First-principles data

At the BEEF-vdW level, MgTaCu2 (space group Fm-3m) shows a volume of 15 Å³ per atom. At the PET-MAD-S 1.6+D3(BJ) (machine-learned potential) level, Ga2AlAs3 (space group P3m1) (at 4 GPa) shows a volume of 21 Å³ per atom. According to DFT-PBEsol, PbCdSSe (space group P3m1) has a volume of 27 Å³ per atom. At the DFT (LDA) level, MgLa3Y2 (space group P4/mmm) shows a volume of 32 Å³ per atom. In the lab, Li3Tl (Fm-3m) at ambient pressure shows a volume of 18.55 Å³/atom (diffraction). According to AM05, Li3Tl (space group Fm-3m) (at 3 GPa) has a volume of 17 Å³ per atom. According to DFT-PBEsol, Pt2CuAl (space group I4/mmm) has a volume of 14 Å³ per atom. According to DFT-r2SCAN, TlNbO3 (space group R3m) has a volume of 14 Å³ per atom. According to DFT-HSE06, Hf2ZnN (space group R-3m) has a volume of 16 Å³ per atom.